DFT results

DFT-PBEsol predicts that Ca2MgAsSb (space group Cmc21) has a lowest optical phonon at the zone centre (negative if imaginary) of 61.54 cm⁻¹. HISS+SOC predicts that MgZn3Te4 (magnesium zinc telluride) (space group P-43m) has a theoretical band gap of 2.4 eV. Measurements on MgZn3Te4 (alloy, F-43m) find a band gap of 2.4 eV (UV-vis-NIR transmittance). hybrid DFT (HSE06) gives HfZrTa2N2 (space group Imma) a density of states within about 0.4 eV of the Fermi level of 0.334 states/eV per atom and an energy of mixing from ZrTaN and HfTaN in the P4/nmm structure of 0.183 meV/atom. SG4 predicts that K2HgSnSe4 (potassium mercury tin selenide) (space group I-42m) (biaxial ε∥ = +1.5%, (001) plane) has an energy relative to the unstrained cell of 1.608 meV/atom and a mean in-plane stress, positive in tension of 0.634 GPa. PET-MAD-S 1.6 (machine-learned potential) gives RbK4F5 (space group C2/m) a bulk modulus of 34 GPa. DFT (r2SCAN) gives Ba4Tl3InBiAs3 (space group Cm) a longitudinal speed of sound in a polycrystal of 2.915 km/s, a transverse speed of sound in a polycrystal of 1.649 km/s and an elastic Debye temperature of 165.9 K. r2SCAN+SOC gives ZrAuCu4 intermetallic (space group F-43m) (biaxial ε∥ = +1.6%, (111) plane) a volume of 14 Å³ per atom. DFT-PBEsol gives CuSiAsTe (space group R3m) an energy of formation of 0.0 eV per atom. HSE06+D3 predicts that InGa3Te3S (space group P3m1) has a lowest optical phonon at the zone centre (negative if imaginary) of 13.66 cm⁻¹. SOGGA11 predicts that CuAlF6 (space group R-3) has a volume of 13 Å³ per atom. DFT (r2SCAN) gives Cs2BaCl2Br2 (space group I4/mmm) (with the lattice vectors of Cs2PbCl2Br2) a lowest optical phonon at the zone centre (negative if imaginary) of -44.38 cm⁻¹, a mean electronic relative permittivity of 2.583, a long-wavelength refractive index (mean over directions) of 1.607 and a birefringence (extraordinary less ordinary index) of 0.030. DFT (r2SCAN) predicts that hexagonal WSi2 (space group P6222) (uniaxial strain ε = +1.6% along [11-20]) has a lowest optical phonon at the zone centre (negative if imaginary) of 156.6 cm⁻¹. DFT (r2SCAN) gives WOCl4 (space group I4) a theoretical band gap of 2.1 eV. revPBE0 predicts that CdMgSTe (space group Pmm2) (biaxial ε∥ = -0.75%, (100) plane) has a theoretical band gap of 2.6 eV. r2SCAN+SOC predicts that HfMoSn2S8 (hafnium molybdenum tin sulfide) (space group C2/m) has a volume of 23 Å³ per atom. DFT (r2SCAN) predicts that ScSbO4 (space group I41/a) (remark: doubtful) has a hole mass (harmonic mean over directions) of 2.826 m_e. DFT (r2SCAN) predicts that CaOCl (space group C2/m) (remark: doubtful: two programs disagree under PBEsol) has a hole mass (harmonic mean over directions) of 7.643 m_e. DFT-PBEsol gives RbCrS2 (space group R3m) (+2% biaxial strain in the (10-10) plane, other dimensions held) a largest spin moment on one atom of 2.874 μB, an energy relative to the unstrained cell of 7.134 meV/atom and a mean in-plane stress, positive in tension of 2.627 GPa. DFT-PBEsol gives B19 TiPt (space group Pmma) (strained +2.25% in shear between [100] and [010]) a lowest optical phonon at the zone centre (negative if imaginary) of 71.09 cm⁻¹. DFT (LDA) gives AgHg2GaSe4 (silver mercury gallium selenide) (space group I-42m) a volume of 26 Å³ per atom. DFT (r2SCAN) gives BaSrCdAs2 (space group Cmc21) (-2% biaxial strain in the (001) plane) an energy relative to the unstrained cell of 7.001 meV/atom and a mean in-plane stress, positive in tension of -1.865 GPa. vdW-DF3-opt1 gives Ag3VS3Se (space group R3m) a volume of 26 Å³ per atom. r2SCAN+D3(BJ)-ATM gives In3AlAs4 (indium aluminum arsenide) (space group P3m1) ((0001) in-plane biaxial strain of +1.5%, no out-of-plane cell relaxation) a theoretical band gap of 0.5 eV. hybrid DFT (HSE06) gives HfPd3Zn2 (space group P4/mmm) a density of states within about 0.2 eV of the Fermi level of 0.306 states/eV per atom. DFT-PBEsol predicts that In7PAs5Sb (space group R3m) has a shear modulus (Hill average) of 25.33 GPa, a Young's modulus (Hill average) of 65.79 GPa, an elastic constant C11 of 92.82 GPa, an elastic constant C12 of 38.07 GPa, an elastic constant C13 of 31.68 GPa and an elastic constant C33 of 101.2 GPa. DFT-PBEsol predicts that CoNiW2As4 (cobalt nickel tungsten arsenide) (space group P-3m1) has a lowest optical phonon at the zone centre (negative if imaginary) of 87.82 cm⁻¹. RS-DDH gives ScAlN2 (scandium aluminum nitride) (space group P4/nmm) a theoretical smallest direct gap of 1.278 eV. hybrid DFT (HSE06) predicts that Zr4Nb3 intermetallic (space group I4/mmm) (with the lattice vectors of Ta4Nb3) has a theoretical band gap of 0.0 eV. DFT (LDA) predicts that Y4AgZn (space group P4/mmm) has an energy of formation of -0.2 eV per atom. hybrid DFT (HSE06) gives CsK3Cl4 (cesium potassium chloride) (space group Cmmm) (biaxial ε∥ = +4.5%, (010) plane) a volume of 38 Å³ per atom. DFT-PBEsol predicts that Ag4SeS3 (space group Pm) has a density of states within about 0.4 eV of the Fermi level of 0.381 states/eV per atom and a highest zone-centre vibration of the computed cell of 293.5 cm⁻¹. DFT (r2SCAN) gives NiCuTe (nickel copper telluride) (space group F-43m) (at 20 GPa) a lowest optical phonon at the zone centre (negative if imaginary) of 168.8 cm⁻¹.